Computed values

revTPSS run on PbCrO₄ (lead chromate) in P2₁/c, no. 14 finished: shear modulus of a randomly oriented polycrystal = 20.1 GPa, polycrystalline elastic modulus E = 52.3 GPa, ν (polycrystalline) = 0.299, elastic stiffness coefficient c11 = 103 GPa, elastic stiffness coefficient c12 = 19.0 GPa, elastic stiffness coefficient c13 = 30.3 GPa
HSE06+D3 run on zirconium tin carbide MAX phase finished: shear modulus of a randomly oriented polycrystal = 101 GPa, polycrystalline elastic modulus E = 249 GPa, ν (polycrystalline) = 0.233, elastic stiffness coefficient c11 = 274 GPa, elastic stiffness coefficient c12 = 72.5 GPa, elastic stiffness coefficient c13 = 108 GPa; vs experimental value: Young's modulus 178 GPa
r²SCAN+D4 run on ZnSe (zinc selenide) finished: shear modulus of a randomly oriented polycrystal = 30.2 GPa, polycrystalline elastic modulus E = 78.7 GPa, ν (polycrystalline) = 0.305, elastic stiffness coefficient c11 = 91.8 GPa, elastic stiffness coefficient c12 = 54.8 GPa, elastic stiffness coefficient c13 = 54.8 GPa; vs experimental value: shear modulus 28.9 GPa (polycrystal, ultrasonic pulse-echo overlap), Young's modulus 70.3 GPa (polycrystal, CVD material), Poisson's ratio 0.28 (polycrystal, CVD), C11 81 GPa (cubic, 293 K), C12 48.8 GPa (298 K)
PBE0 run on C (carbon) in Fd3̄m, no. 227 finished: shear modulus of a randomly oriented polycrystal = 564 GPa, polycrystalline elastic modulus E = 1209 GPa, ν (polycrystalline) = 0.0721, elastic stiffness coefficient c11 = 1139 GPa, elastic stiffness coefficient c12 = 137 GPa, elastic stiffness coefficient c13 = 137 GPa; vs experimental value: shear modulus 532.23 GPa (cubic, 298 K), Young's modulus 1000 GPa (diamond, 298 K), Poisson's ratio 0.07 (diamond, indenter), C11 1040 GPa (diamond, single crystal, 298 K), C12 124 GPa (cubic, single crystal)
revTPSS run on tellurobismuthite (bismuth telluride) finished: shear modulus of a randomly oriented polycrystal = 16.3 GPa, polycrystalline elastic modulus E = 39.9 GPa, ν (polycrystalline) = 0.225, elastic stiffness coefficient c11 = 60.9 GPa, elastic stiffness coefficient c12 = 15.8 GPa, elastic stiffness coefficient c13 = 14.7 GPa; vs experimental value: shear modulus 18 GPa (polycrystal, 300 K, resonant ultrasound), Young's modulus 47 GPa (polycrystal, 300 K, resonant ultrasound), C11 68.47 GPa (single crystal, 300 K, sound velocity), C12 21.77 GPa (single crystal, 300 K), C13 27 GPa (280 K, ultrasound)
rev-vdW-DF2 run on inverse spinel magnesium indium sulfide in Imma, no. 74 finished: shear modulus of a randomly oriented polycrystal = 25.6 GPa, polycrystalline elastic modulus E = 68.2 GPa, ν (polycrystalline) = 0.334
rev-vdW-DF2 run on chalcopyrite AgGaS2 in I-42d finished: shear modulus of a randomly oriented polycrystal = 18.5 GPa, polycrystalline elastic modulus E = 50.7 GPa, ν (polycrystalline) = 0.369, elastic stiffness coefficient c11 = 85.0 GPa, elastic stiffness coefficient c12 = 57.5 GPa, elastic stiffness coefficient c13 = 56.3 GPa; vs experimental value: shear modulus 19 GPa, Young's modulus 52 GPa, Poisson's ratio 0.37, C11 87.9 GPa (tetragonal, single crystal, 298 K), C12 58.4 GPa (chalcopyrite, Brillouin scattering), C13 59.2 GPa (chalcopyrite, Brillouin scattering)
rVV10 run on A15 trichromium silicide finished: shear modulus of a randomly oriented polycrystal = 155 GPa, polycrystalline elastic modulus E = 386 GPa, ν (polycrystalline) = 0.240, elastic stiffness coefficient c11 = 485 GPa, elastic stiffness coefficient c12 = 129 GPa, elastic stiffness coefficient c13 = 129 GPa; vs experimental value: shear modulus 137 GPa, Young's modulus 351 GPa, Poisson's ratio 0.286, C11 415.5 GPa (single crystal, ultrasonic wave speeds), C12 98.7 GPa
r²SCAN+rVV10 run on rutile GeO2 in P42/mnm finished: shear modulus of a randomly oriented polycrystal = 150 GPa, polycrystalline elastic modulus E = 376 GPa, ν (polycrystalline) = 0.258, elastic stiffness coefficient c11 = 336 GPa, elastic stiffness coefficient c12 = 199 GPa, elastic stiffness coefficient c13 = 183 GPa; vs experimental value: shear modulus 150 GPa (tetragonal, isotropic average), Young's modulus 378 GPa (tetragonal, isotropic average), Poisson's ratio 0.26 (tetragonal), C11 337.2 GPa (rutile structure, 298 K), C12 188.2 GPa (rutile structure, 298 K), C13 187.4 GPa (single crystal, ultrasonics)
DFT (r2SCAN) run on AlB2-type chromium diboride finished: shear modulus of a randomly oriented polycrystal = 198 GPa, polycrystalline elastic modulus E = 461 GPa, ν (polycrystalline) = 0.163, elastic stiffness coefficient c11 = 618 GPa, elastic stiffness coefficient c12 = 90.9 GPa, elastic stiffness coefficient c13 = 68.6 GPa; vs experimental value: shear modulus 175 GPa (single crystal, 300 K, rectangular parallelepiped resonance), Young's modulus 540 GPa, Poisson's ratio 0.207 (300 K, Hill average of measured elastic constants), C11 583.7 GPa (single crystal, 300 K, rectangular parallelepiped resonance), C12 117.3 GPa (single crystal, 300 K, rectangular parallelepiped resonance), C13 119.7 GPa (single crystal, 300 K, rectangular parallelepiped resonance)
r²SCAN+rVV10 run on spinel iron chromite finished: shear modulus of a randomly oriented polycrystal = 62.7 GPa, polycrystalline elastic modulus E = 170 GPa, ν (polycrystalline) = 0.358, elastic stiffness coefficient c11 = 259 GPa, elastic stiffness coefficient c12 = 170 GPa, elastic stiffness coefficient c13 = 170 GPa; vs experimental value: shear modulus 104.9 GPa (chromite, spinel, single crystal, 298 K), C11 322 GPa (chromite, spinel, single crystal, 298 K), C12 143.7 GPa (chromite, single crystal, 298 K)
vdW-DF-cx run on C15 NbCr2 in Fd-3m finished: shear modulus of a randomly oriented polycrystal = 61.9 GPa, polycrystalline elastic modulus E = 172 GPa, ν (polycrystalline) = 0.388, elastic stiffness coefficient c11 = 328 GPa, elastic stiffness coefficient c12 = 219 GPa, elastic stiffness coefficient c13 = 219 GPa; vs experimental value: shear modulus 79.6 GPa (experiment quoted from Chu et al. 1995), Young's modulus 214.8 GPa (experiment quoted from Thoma et al. 1997), Poisson's ratio 0.34 (experiment quoted from Chu et al. 1995)
LAK run on perovskite KMgF3 in Pm-3m finished: shear modulus of a randomly oriented polycrystal = 55.7 GPa, polycrystalline elastic modulus E = 137 GPa, ν (polycrystalline) = 0.233, elastic stiffness coefficient c11 = 166 GPa, elastic stiffness coefficient c12 = 45.7 GPa, elastic stiffness coefficient c13 = 45.7 GPa; vs experimental value: shear modulus 47 GPa (cubic perovskite), Poisson's ratio 0.233 (cubic perovskite, 293 K, Hill average of single-crystal elastic constants, ultrasonic pulse), C11 138.5 GPa (298 K, ultrasonic pulse superposition), C12 44.1 GPa (298 K, ultrasonic pulse superposition)
PBE+U run on FeV2O4 in Fd-3m finished: shear modulus of a randomly oriented polycrystal = 57.3 GPa, polycrystalline elastic modulus E = 154 GPa, ν (polycrystalline) = 0.341
rev-vdW-DF2 run on B2 nitinol finished: shear modulus of a randomly oriented polycrystal = 26.7 GPa, polycrystalline elastic modulus E = 76.0 GPa, ν (polycrystalline) = 0.425, elastic stiffness coefficient c11 = 183 GPa, elastic stiffness coefficient c12 = 161 GPa, elastic stiffness coefficient c13 = 161 GPa; vs experimental value: Young's modulus 83 GPa (austenite, approximate value), Poisson's ratio 0.33 (austenite), C11 180 GPa (B2), C12 150 GPa (B2); TiNi (phase not stated): shear modulus 27 GPa (parent (austenite) phase)
BEEF-vdW run on rutile ZnF2 in P42/mnm finished: shear modulus of a randomly oriented polycrystal = 32.8 GPa, polycrystalline elastic modulus E = 87.6 GPa, ν (polycrystalline) = 0.335, elastic stiffness coefficient c11 = 104 GPa, elastic stiffness coefficient c12 = 72.9 GPa, elastic stiffness coefficient c13 = 74.5 GPa; vs experimental value: shear modulus 39.4 GPa, Poisson's ratio 0.334 (rutile, 296 K, Hill average from single-crystal elastic constants, ultrasonic pulse), C11 125.5 GPa, C12 91.8 GPa, C13 83 GPa